Calculated properties

NiCu2Zn (space group P4/mmm)
functional: GGA-PBEsol
elastic modulus C13: 138.7 GPa
elastic modulus C33: 229.1 GPa
elastic modulus C44: 104.6 GPa
Poisson's ratio (Voigt–Reuss–Hill average): 0.312
polycrystalline longitudinal elastic wave velocity v_l: 5.396 km s⁻¹
polycrystalline transverse sound velocity: 2.822 km s⁻¹

rutile SnO2 (space group P42/mnm), +0.5% [001] uniaxial strain
functional: rigid-ion Morse (force field)
lowest optical phonon frequency at Γ (imaginary shown as negative): 171.7 cm⁻¹

VWC (space group Pmn21)
functional: PET-OMAD-S (machine-learned potential)
remark: without LO-TO splitting
maximum zone-center phonon frequency (no LO-TO splitting): 720 cm⁻¹

GaAs, biaxially strained by -4.5% in the (001) plane, cell otherwise fixed
functional: GW (G0W0 from PBE)
theoretical minimum direct energy gap: 2.054 eV
experimental value: unstrained GaAs (cubic, F-43m): band gap = 1.4 eV (298 K)

antifluorite Na2Se
functional: GGA-PBEsol
theoretical minimum direct energy gap: 1.988 eV

PbSiGe2 (space group P-4m2)
functional: rSCAN
D(E) averaged from about 0.2 eV below to about 0.2 eV above E_F: 0.061 states/eV per atom

Lu2InN3 (space group P-3m1)
functional: PET-MAD-S 1.6 (machine-learned potential)
elastic modulus C44: 88.51 GPa
Poisson's ratio (Voigt–Reuss–Hill average): 0.239
polycrystalline longitudinal elastic wave velocity v_l: 5.459 km s⁻¹
polycrystalline transverse sound velocity: 3.198 km s⁻¹
Debye temperature from elastic constants: 449.8 K

ZnSe
functional: mBJ
m_e*: 0.19 m0
experimental value: electron mass = 0.17 m_e (zincblende, 300 K, density-of-states)

zircon-type LuPO4
functional: r²SCAN
m_e*: 0.47 m0

TaNbMoP3 (space group P-6)
functional: PET-OMAD-S (machine-learned potential)
elastic modulus C44: 179.8 GPa
Poisson's ratio (Voigt–Reuss–Hill average): 0.263
polycrystalline longitudinal elastic wave velocity v_l: 6.342 km s⁻¹
polycrystalline transverse sound velocity: 3.597 km s⁻¹
Debye temperature from elastic constants: 482.7 K

BaS3 (space group P-421m)
functional: PET-OMAD-S (machine-learned potential)
bulk modulus B: 40 GPa

cubic BaF2 (space group Fm-3m), -1.5% uniaxial strain along [110]
functional: PET-OMAD-S (machine-learned potential)
volume per atom: 19.4 Å³ per atom
experimental value: unstrained BaF2 (Fm-3m): volume = 19.86 Å³/atom (diffraction)